{"formula": "Cd2In3GaO8", "sg": "R-3m", "xc": "PBEsol", "V/N [A^3/atom]": 13}
{"formula": "Au2 B1 Ni1 Sc1", "sg": "No. 123", "xc": "HSE06", "V/N [A^3/atom]": 15}
{"formula": "Ga1 Sb1", "case": "+2% (001) biaxial strain", "xc": "optB86b-vdW", "V/N [A^3/atom]": 30}
{"formula": "BaVN2", "sg": "P4/nmm", "xc": "PBEsol", "V/N [A^3/atom]": 15}
{"formula": "Ru3 Zr5", "sg": "No. 123", "case": "uniaxially strained by -0.75% along [110]", "xc": "CHGNet 0.3.0 (machine-learned potential)", "V/N [A^3/atom]": 19}
{"formula": "S2 Se4 Zr3", "sg": "No. 146", "case": "uniaxially strained by -2% along [0001]", "xc": "r2SCAN+D3(BJ)", "V/N [A^3/atom]": 24}
{"formula": "Pt1 S7 Sn3 Te1", "sg": "No. 160", "xc": "MACE-MPA-0 (machine-learned potential)", "V/N [A^3/atom]": 25}
{"formula": "ordered PbSnSeTe0.5S0.5", "sg": "No. 8", "xc": "MACE-MPA-0 (machine-learned potential)", "V/N [A^3/atom]": 30}
{"formula": "N3 Ta2 Zr1", "sg": "No. 46", "xc": "PET-OMat-S (machine-learned potential)", "V/N [A^3/atom]": 12}
{"formula": "Ag1 Au1 La2", "sg": "No. 160", "xc": "PBEsol", "V/N [A^3/atom]": 29}
{"formula": "ordered Ba2AsCl0.5Br0.5", "sg": "No. 10", "xc": "HSE06", "V/N [A^3/atom]": 38}
{"formula": "Cd1 Hg1 S3 Zn1", "sg": "No. 156", "xc": "r²SCAN", "V/N [A^3/atom]": 24}
{"formula": "CaAl2Te4", "sg": "Cccm", "xc": "PET-OMat-S (machine-learned potential)", "V/N [A^3/atom]": 33}
{"formula": "Ge1 In1 O3", "sg": "No. 162", "xc": "PBE0-1/3", "V/N [A^3/atom]": 14}
{"formula": "ordered ZnS0.25Se0.75", "sg": "No. 215", "case": "external pressure of 2 GPa", "xc": "PET-MAD-S 1.6+D3(BJ) (machine-learned potential)", "V/N [A^3/atom]": 21}
{"formula": "La2 Rh1 Se1", "sg": "No. 123", "xc": "PBEsol", "V/N [A^3/atom]": 26}
{"formula": "Co1 Mn2 Ni1", "sg": "No. 123", "xc": "HSE06", "V/N [A^3/atom]": 12}
{"formula": "Mo1 Ni1 Ti1", "sg": "No. 107", "xc": "vdW-DF3-opt2", "V/N [A^3/atom]": 14}
{"formula": "Hf2Sn", "sg": "Cmmm", "case": "-1% biaxial strain in the (100) plane", "xc": "r2SCAN+rVV10", "V/N [A^3/atom]": 21}
{"formula": "Cd1 Hg1 Mg1 S3", "sg": "No. 44", "xc": "LDA", "remark": "doubtful: the cell isn't fully relaxed", "V/N [A^3/atom]": 24}
{"formula": "O1 Ti1 Zr2", "sg": "No. 15", "xc": "SevenNet-l3i5 (machine-learned potential)", "V/N [A^3/atom]": 17}
{"formula": "C2 Hf3 N1", "sg": "No. 164", "xc": "r²SCAN", "V/N [A^3/atom]": 12}
{"formula": "Cd1 Pb2 S3", "sg": "No. 71", "xc": "r²SCAN", "V/N [A^3/atom]": 25}
{"formula": "ordered In0.8Al0.2P0.8Sb0.2", "sg": "No. 160", "xc": "PBEsol", "V/N [A^3/atom]": 26}
{"formula": "Zn2Ge2P3Bi", "sg": "C2", "xc": "r2SCAN+SOC", "V/N [A^3/atom]": 22}
{"formula": "Co2 Ir1 V3", "sg": "No. 12", "xc": "vdW-DF3-opt2", "V/N [A^3/atom]": 12}
{"formula": "Bi3 Br4 S4 Sb1", "sg": "No. 1", "case": "-1.2% (100) biaxial strain", "xc": "LDA", "V/N [A^3/atom]": 26}
{"formula": "BaPb2SnTe4", "sg": "P2/m", "xc": "r²SCAN", "V/N [A^3/atom]": 37}
{"formula": "Hf3 Se4 Te2", "sg": "No. 164", "xc": "rVV10", "V/N [A^3/atom]": 28}
{"formula": "γ′-Ni4N", "case": "-0.8% (001) biaxial strain", "xc": "LDA", "V/N [A^3/atom]": 10}
{"formula": "TiAl3-type VPt3", "xc": "SCAN+rVV10", "V/N [A^3/atom]": 14, "lab value": "volume = 14.36 Å³/atom (diffraction)"}
{"formula": "As2 In4 N1 P1", "sg": "No. 160", "xc": "MS-B86bl", "V/N [A^3/atom]": 25}